Computed values

DFT-LDA predicts that VCo [No. 221] (remark: without LO-TO splitting) has a highest-frequency Γ mode without LO–TO splitting of 207 cm^-1.

r2SCAN meta-GGA gives CdSiN2 [No. 122] (+2.4% biaxial strain parallel to (001), zero out-of-plane strain) (remark: without LO-TO splitting) a highest-frequency Γ mode without LO–TO splitting of 876 cm^-1.

DFT-LDA gives Hg4SeTe3 [No. 115] (remark: without LO-TO splitting) a highest-frequency Γ mode without LO–TO splitting of 157 cm^-1.

r2SCAN meta-GGA gives In3Ga2Al2Sb7 [R3m] (remark: without LO-TO splitting) a highest-frequency Γ mode without LO–TO splitting of 322 cm^-1.

PET-OMAD-S (machine-learned potential) gives A15 trichromium silicide (remark: without LO-TO splitting) a highest-frequency Γ mode without LO–TO splitting of 419 cm^-1.

BEEF-vdW predicts that AlSBr [C2/m] (remark: without LO-TO splitting) has a highest-frequency Γ mode without LO–TO splitting of 493 cm^-1.

PET-OMAD-S (machine-learned potential) gives MgAs2O6 [No. 162] (remark: without LO-TO splitting) a highest-frequency Γ mode without LO–TO splitting of 721 cm^-1.

r2SCAN meta-GGA gives Ga3AlPAs3 [Amm2] (remark: without LO-TO splitting) a highest-frequency Γ mode without LO–TO splitting of 381 cm^-1.

DFT (PBEsol) gives MgMnNi4Au2N2 [No. 139] (-3% biaxial strain parallel to (100), zero out-of-plane strain) (remark: not the ground state; without LO-TO splitting) a highest-frequency Γ mode without LO–TO splitting of 718 cm^-1.

PET-MAD-S 1.6+D3(BJ) (machine-learned potential) predicts that MgPb2I6 [No. 12] (uniaxially strained by +3% along [010]) (remark: without LO-TO splitting) has a highest-frequency Γ mode without LO–TO splitting of 212 cm^-1.

LDA+SOC predicts that Mg3BiClI2 [No. 6] (remark: without LO-TO splitting) has a highest-frequency Γ mode without LO–TO splitting of 292 cm^-1.

r2SCAN meta-GGA predicts that ZrMoC2 [R3m] (remark: without LO-TO splitting) has a highest-frequency Γ mode without LO–TO splitting of 699 cm^-1.

DFT (PBEsol) gives WPd3 [I4/mmm] (on the lattice of NbPd3) (remark: without LO-TO splitting) a highest-frequency Γ mode without LO–TO splitting of 214 cm^-1.

PET-OMat-S (machine-learned potential) gives tetragonal silver indium selenide (biaxially strained by +1.5% in the (110) plane) (remark: without LO-TO splitting) a highest-frequency Γ mode without LO–TO splitting of 187 cm^-1. In the lab, unstrained AgInSe2 (I-42d) shows a highest zone-centre phonon of 219 cm⁻¹ (single crystal, polarised far-infrared reflectivity at room temperature).

PET-OMAD-S+D3(BJ) (machine-learned potential) predicts that Sr2SI2 [R-3m] (remark: without LO-TO splitting) has a highest-frequency Γ mode without LO–TO splitting of 223 cm^-1.

CHGNet 0.3.0 (machine-learned potential) gives tin disulfide [No. 227] (uniaxially strained by -3.6% along [001]) (remark: without LO-TO splitting) a highest-frequency Γ mode without LO–TO splitting of 297 cm^-1. As measured, unstrained SnS2 (P-3m1) has a highest zone-centre phonon of 339 cm⁻¹ (single crystal, room-temperature far-infrared reflectivity).